{"compound": "GaB₅P₃As₃", "space_group": "P3m1", "method": "r2SCAN", "density of states within about 0.4 eV of the Fermi level [states/eV per atom]": 0.132}
{"compound": "cubic Li₃Bi", "space_group": "Fm3̄m", "system": "-1.2% biaxial strain in the (001) plane", "method": "PBE0@PBE", "calculated smallest direct gap [eV]": 2.397}
{"compound": "W2SSe3", "system": "sheet, +3% uniaxial strain in its plane, at right angles to a shortest lattice vector", "method": "r2SCAN", "remark": "doubtful", "ionization potential [eV]": 5.4}
{"compound": "Ga₃AlIn₂N₆", "space_group": "P31m", "system": "+1.5% uniaxial strain along [1-100]", "method": "r2SCAN", "hole mass (harmonic mean over directions) [m_e]": 0.427, "energy relative to the unstrained cell [meV/atom]": 2.095, "uniaxial stress, positive in tension [GPa]": 3.563}
{"compound": "TaNbN2", "space_group": "Imm2", "system": "-1% biaxial strain in the (100) plane", "method": "PBEsol", "volume [Å³/atom]": 11}
{"compound": "SnGeO4", "space_group": "Cmmm", "method": "PBE", "formation energy [eV/atom]": -1.4}
{"compound": "LiInHf₂O₆", "space_group": "R3", "system": "+1% uniaxial strain along [0001]", "method": "WC", "energy relative to the unstrained cell [meV/atom]": 0.585, "uniaxial stress, positive in tension [GPa]": 1.532}
{"compound": "L10 NiFe", "system": "+2% biaxial strain in the (001) plane", "method": "EAM (force field)", "volume [Å³/atom]": 10, "experimental value": "unstrained NiFe (P4/mmm): volume 11.49 Å³/atom (diffraction)"}
{"compound": "PtAgCuAl", "space_group": "Pmmm", "method": "PET-OMat-S (machine-learned potential)", "formation energy [eV/atom]": -0.4}
{"compound": "PtPdNi₂Ge₄", "space_group": "Pm", "system": "-2% biaxial strain in the (001) plane", "method": "PBEsol", "energy relative to the unstrained cell [meV/atom]": 8.906, "mean in-plane stress, positive in tension [GPa]": -4.808}
{"compound": "Tl2FBr", "space_group": "P4/mmm", "method": "LDA", "elastic constant C13 [GPa]": 14.81, "elastic constant C33 [GPa]": 79.28, "elastic constant C44 [GPa]": 2.42}
{"compound": "HfZrAs₃Se", "space_group": "P4mm", "system": "+3% biaxial strain in the (110) plane, other dimensions held", "method": "PBE", "density of states within about 0.2 eV of the Fermi level [states/eV per atom]": 0.198, "energy relative to the unstrained cell [meV/atom]": 28.02, "mean in-plane stress, positive in tension [GPa]": 6.975}
{"compound": "zinc-blende CdSe", "space_group": "F4̄3m", "method": "r2SCAN+D4", "bulk modulus [GPa]": 54, "experimental value": "CdSe (wurtzite, P63mc): bulk modulus 53 GPa"}
{"compound": "ordered InP₀.₄As₀.₆", "space_group": "R3m", "method": "r2SCAN", "volume [Å³/atom]": 27}
{"compound": "ordered HgBr₀.₅I₀.₅", "space_group": "I4mm", "system": "+2% biaxial strain in the (110) plane", "method": "PBEsol", "electron effective mass [m_e]": 0.28}
{"compound": "ZnIn₂Te₄", "space_group": "I4̄", "system": "+1% biaxial strain in the (001) plane", "method": "PET-OMAD-S (machine-learned potential)", "volume [Å³/atom]": 33}
{"compound": "ordered Hf₀.₅Zr₀.₅O₂", "space_group": "P4̄m2", "method": "PBE", "calculated band gap [eV]": 4.2}
{"compound": "TiTaS₄", "space_group": "Cmmm", "method": "r2SCAN", "density of states within about 0.2 eV of the Fermi level [states/eV per atom]": 0.468}
{"compound": "PdNi₃Si₄", "space_group": "Pm", "method": "PET-OMat-S (machine-learned potential)", "remark": "without LO-TO splitting", "highest zone-center phonon [cm-1]": 404}
{"compound": "Ni₂B", "space_group": "I4/mcm", "system": "+2% biaxial strain in the (110) plane", "method": "PBE", "strain normal to the (110) plane [%]": -1.466}
{"compound": "GaAl₆P₇", "space_group": "Cm", "method": "GFN1-xTB (tight binding)", "volume [Å³/atom]": 22}
{"compound": "BaSrMg₄Bi₄", "space_group": "P3̄m1", "system": "-1.2% uniaxial strain along [1-100]", "method": "PBE", "hole mass (harmonic mean over directions) [m_e]": 0.084, "energy relative to the unstrained cell [meV/atom]": 0.795, "uniaxial stress, positive in tension [GPa]": -0.615}
{"compound": "MoSTe", "space_group": "R3m", "system": "+2.4% biaxial strain in the (0001) plane", "method": "rev-vdW-DF2", "energy relative to the unstrained cell [meV/atom]": 14.61, "mean in-plane stress, positive in tension [GPa]": 4.376}
{"compound": "Pb₂HfSnO₆", "space_group": "P4/mmm", "method": "PBE", "electron effective mass [m_e]": 0.28}
{"compound": "FeCo₂NiB₄", "space_group": "Pm", "system": "at 16 GPa", "method": "PBE", "remark": "doubtful", "density of states within about 0.2 eV of the Fermi level [states/eV per atom]": 0.254}
{"compound": "PtNi₃Ge₄", "space_group": "R3", "system": "on the lattice of PtNi3Si4", "method": "LDA", "density of states within about 0.2 eV of the Fermi level [states/eV per atom]": 0.332}
{"compound": "ordered WSe₁.₅Te₀.₅", "system": "sheet, +3.2% biaxial strain in its plane", "method": "RPBE", "remark": "doubtful", "hole mass (harmonic mean over directions) [m_e]": 2.176}
{"compound": "AuAg2", "space_group": "P-3m1", "method": "PET-OMAD-S (machine-learned potential)", "volume [Å³/atom]": 17}
{"compound": "Ru₃Co₂Ni", "space_group": "P3̄m1", "method": "r2SCAN", "density of states within about 0.2 eV of the Fermi level [states/eV per atom]": 1.002, "spin polarisation near the Fermi level [%]": 22.14, "largest spin moment on one atom [μB]": 2.035}
{"compound": "In₂GaTe₂Se", "space_group": "P3m1", "method": "r2SCAN", "density of states within about 0.2 eV of the Fermi level [states/eV per atom]": 0.369}
{"compound": "NbWS₂Se₂", "system": "sheet", "method": "RPBE", "density of states within about 0.2 eV of the Fermi level [states/eV per atom]": 0.520}
{"compound": "InGa3P2Sb2", "space_group": "R3m", "method": "r2SCAN", "formation energy [eV/atom]": -0.3}